DFT results

Within PBE, In2GaP3 (indium gallium phosphide) (I-4m2) is found to have an elastic Debye temperature of 325.3 K.

HfGeSi4N8 (I-4) (+0.5% uniaxial strain along [001]) was studied in HSE06@PBE, where its calculated smallest direct gap equals 3.904 eV.

Within PET-OMAD-S (machine-learned potential), B3NP2 (Imm2) (+3% equibiaxial strain in (100), other strain components zero) is found to have an energy relative to the unstrained cell of 28.56 meV/atom and a mean in-plane stress, positive in tension of 15.13 GPa.

Lu3ScS4 (lutetium scandium sulfide) (Pm-3m) was studied in r²SCAN (remark: without LO-TO splitting), where its highest zone-center phonon equals 312 cm⁻¹.

Within PBEsol, HfNbCN (P4/mmm) (remark: without LO-TO splitting) is found to have a highest zone-center phonon of 594 cm⁻¹.

Within LDA, CoNi3Si4 (cobalt nickel silicide) (Pm) (+1% equibiaxial strain in (100)) is found to have a density of states within about 0.2 eV of the Fermi level of 0.270 states/eV per atom.

YScIn2N4 (yttrium scandium indium nitride) (Cm) (+2% equibiaxial strain in (100)) was studied in PBE, where its volume equals 14 Å³ per atom.

V3Nb2C5 (vanadium niobium carbide) (I4/mmm) was studied in r²SCAN, where its calculated band gap equals 0.0 eV.

Within PBE+U, AgZnFeF6 (silver zinc iron fluoride) (P321) is found to have a largest spin moment on one atom of 4.420 μB.

Within PBE, intermetallic LiRh (P-6m2) (remark: doubtful) is found to have a mean Fermi velocity of 3.379 10⁵ m/s and a Drude plasma energy (along c) of 0.714 eV.

Within WC, α-CsSO2F (Pnma) (-3% equibiaxial strain in (001), other strain components zero) is found to have a calculated smallest direct gap of 4.577 eV.

Within PBE, ZrSiC2 (P3m1) (ordering with P3m1 symmetry, 25% of pairs unlike) (remark: doubtful: it includes the strain energy of another functional's geometry) is found to have a formation energy of -0.1 eV per atom.

Within PBEsol, Na2CdSnTe4 (sodium cadmium tin telluride) (I-42m) is found to have a lattice constant a of 8.199 Å, a lattice constant c of 7.084 Å, a density of 5.492 g/cm³ and a mean distance to the nearest neighbour of 2.953 Å.

Within r²SCAN, a freestanding sheet of BiSbSe3 (biaxial strain ε∥ = +1.2%) (remark: doubtful) is found to have an electron affinity of 5.2 eV.

Within PET-OMat-S (machine-learned potential), WGeSi (I4mm) (-1% equibiaxial strain in (001)) is found to have a volume of 14 Å³ per atom.

CuGaSe2 (copper gallium selenide) (I4_1/amd) was studied in PBE, where its volume equals 19 Å³ per atom. Measurements on CuGaSe2 (I-42d) find a volume of 21.76 Å³/atom (293 K, diffraction).

Within TPSS, BaInNH2 (P-6m2) (remark: doubtful: so small a gap may close between the k-points) is found to have a calculated band gap of 0.1 eV.

Within PBE, Fe3GaB (Pm-3m) (no spin) is found to have an energy relative to the ferromagnetic start of 228.6 meV per Fe atom.

KScTi2O6 (potassium scandium titanium oxide) (Amm2) was studied in LAK, where its calculated smallest direct gap equals 3.415 eV.

Within GFN1-xTB (tight binding), V2TaTiC4 (P2/c) (+1.5% biaxial strain in the (100) plane) (remark: doubtful: it relaxed to a cell whose proportions differ from the given one's by over 8%) is found to have an energy relative to the unstrained cell of 7.637 meV/atom and a mean in-plane stress, positive in tension of 9.110 GPa.

Within SevenNet-l3i5 (machine-learned potential), Mn3Co4Ni (Amm2) (remark: without LO-TO splitting) is found to have a highest zone-center phonon of 346 cm⁻¹.

Within PBEsol, InSb (indium antimonide) (P4/mmm) (remark: without LO-TO splitting) is found to have a highest zone-center phonon of 122 cm⁻¹. Experiment gives InSb (zincblende, F-43m) a highest zone-centre phonon of 179.6 cm⁻¹ (300 K, polarized micro-Raman).

Within BLYP, Sr2ZrNbO6 (P4/mmm) is found to have a volume of 14 Å³ per atom.

Within PBEsol, wurtzite MgO (P6_3mc) is found to have a density of 2.828 g/cm³, a mean distance to the nearest neighbour of 1.974 Å, a lattice constant a of 3.301 Å, a lattice constant c of 5.016 Å and a shortest distance from Mg to another atom of 1.974 Å. As measured, MgO (periclase, Fm-3m) has a density of 3.58 g/cm³ (298 K).

Na2NiVF7 (sodium nickel vanadium fluoride) (Imma) was studied in PBE+U, where its magnetic moment equals 0.0 μB per atom.

SnSi3O8 (C2/m) (Cm-type ordering) was studied in PBEsol, where its volume equals 9 Å³ per atom.

Within MACE-MPA-0 (machine-learned potential), TaZrC2 (tantalum zirconium carbide) (R-3m) is found to have a volume of 12 Å³ per atom.

FeCoB (iron cobalt boride) (Cm) was studied in MACE-MPA-0 (machine-learned potential), where its lowest optical phonon at the zone centre (negative if imaginary) equals 147.3 cm⁻¹.

Within r²SCAN, LiBiO3 (lithium bismuth oxide) (R-3) (lattice parameters set to LiNbO3 values) is found to have a mean distance to the nearest neighbour of 2.011 Å and a mean distance from the Bi site to its 6 nearest neighbours of 2.090 Å.

Within MACE-MPA-0 (machine-learned potential), La2RuAlO6 (Fm-3m) is found to have a shear modulus (Hill average) of 60.41 GPa, a Young's modulus (Hill average) of 164.0 GPa, an elastic constant C11 of 321.3 GPa, an elastic constant C12 of 127.4 GPa, an elastic constant C44 of 43.58 GPa and a Poisson's ratio (Hill average) of 0.358.

Within PBE0, CdSnSSe (R3m) (lattice parameters set to PbSnSSe values) is found to have a calculated smallest direct gap of 1.459 eV.

Within r²SCAN, ScInN2 (scandium indium nitride) (P3m1) (-1% equibiaxial strain in (0001)) is found to have a static dielectric constant of 12.